First-principles data

In2FeSe3S (P1, no. 1) by r2SCAN+rVV10 => formation energy -0.62 eV per atom
BeCd4O5 (Pca21, no. 29) by DFT-r2SCAN => density 7.54 g/cm³, energy above competing phases 32 meV/atom, cohesive energy 3.80 eV/atom, states at Fermi level 0.01 per eV per atom
Ga2Sc4FeCu5O13 (P-6m2, no. 187) by r2SCAN+U => volume 12.0 Å³ per atom
Li4Si3B4F28 (I-43m, no. 217) by DFT-r2SCAN => magnetic moment 0.00 μB per atom
LiY2Cr3O12C2 (P-1, no. 2) by DFT-r2SCAN => shear modulus 47 GPa, Young's modulus 117 GPa
AlFe2Sb (P-3m1, no. 164) by r2SCAN+rVV10 => formation energy -0.14 eV per atom
Ga16Co7Cr (P4/mmm, no. 123) by DFT-r2SCAN => volume 14.3 Å³ per atom
C14 Laves phase Ru2Lu by DFT-r2SCAN (remark: the magnetic order is undecided) => magnetic moment 0.07 μB per atom
(11-21)-oriented Fe8NbZr2Sc surface (P3m1, no. 156) by r2SCAN+rVV10 => surface energy 2.76 J/m²
SnGeTe3 (P-31m), (0001) surface by r2SCAN+rVV10 => work function 4.91 eV
Nb3N5 (Pnma), no spin by DFT-r2SCAN => theoretical least direct gap 1.22 eV
SnAl2CdAs4 (Pmn21, no. 31) by DFT-HSE06 => theoretical least direct gap 1.49 eV
Nb2SrO5 (P2/m, no. 10) by PET-MAD, harmonic, on a structure that the potential relaxed and DFT didn't => lowest optical phonon at Γ (negative if imaginary) by a learned potential 67 cm⁻¹, highest phonon at Γ without the LO shift by a learned potential 702 cm⁻¹, lowest phonon among the waves that double the cell (negative if imaginary) by a learned potential 39 cm⁻¹, most imaginary phonon (negative, or 0 if there is none) by a learned potential 0 cm⁻¹, top of the phonon spectrum by a learned potential 795 cm⁻¹, mean phonon frequency by a learned potential 311 cm⁻¹
Ga3In5Tl3AuCs8 (R-3, no. 148) by DD-r2SCANH with spin-orbit coupling => theoretical band gap 0.93 eV
InCu3O3 (P-1, no. 2) by DFT-r2SCAN => magnetic moment 0.00 μB per atom
Rh3FeNa2O7 (P63/mmc, no. 194) by r2SCAN+U => gain of the lowest order found, collinear or not, over the try's own 19.6 meV per magnetic atom, gain of a non-collinear order with the crystal held 24.3 meV per magnetic atom, angle between the nearest spins that lie on no one line 120 °, gain of a non-collinear order over the lowest collinear one 19.6 meV per magnetic atom, gain of a non-coplanar order over the lowest flat or collinear one 0.0 meV per magnetic atom, magnetisation with spins free to turn 0.00 T
α-Fe2O3 by r2SCAN+U => magnetic moment 0.00 μB per atom; vs measured: saturation moment per atom 0.002 μB (α (hematite), in a saturating field, along perpendicular to [111], weak ferromagnetic moment of canted antiferromagnet)
GaZr2MoN5 (P1) by DFT-r2SCAN => formation energy -1.19 eV per atom
Al2B5 (P21/m, no. 11) by DFT-r2SCAN => theoretical band gap 0.00 eV
Be4SiO3N2 (Cmc21, no. 36) by DFT-HSE06 => theoretical band gap 7.13 eV
WMn3O6 (R3, no. 146) by r2SCAN+U => largest atomic moment 4.19 μB, magnetisation 0.51 T, lead of parallel spins over the best other order -33 meV per magnetic atom; vs measured: ordered moment 4.2 μB (Ni3TeO6-type, for Mn, 5 K, neutron powder diffraction)
Ba2CaMnSe4 (P2/m) by DFT-r2SCAN => magnetic moment 0.00 μB per atom
Al3MnTi4 (P4/mmm, no. 123), double counting: fixed, bands: pbesol, kelvin: 600 by PBEsol+DMFT at 600 K with a fixed double counting => magnetic ions' share of the states at the poorer edge of the gap by DMFT, taken as 0 if there is no gap or a wide band sets it 0.00 %
AlBO3 (Pna21, no. 33) by DD-r2SCANH => excess of the least direct gap over the band gap by DD-r2SCANH 0.00 eV